Computed values

## half-Heusler ScNiSb
r²SCAN results
calculated band gap: 0.34 eV
experimental value: band gap 0.38 eV (Arrhenius fit of resistivity)